Computed values

Crystal  Case  measured  Functional  Remark  Highest optical phonon frequency at Γ [cm^-1]
indium nitride  +1% equibiaxial strain in (0001)  InN (F-43m): highest zone-centre phonon = 457 cm⁻¹ (film, Raman scattering)  GGA-PBEsol  without LO-TO splitting  550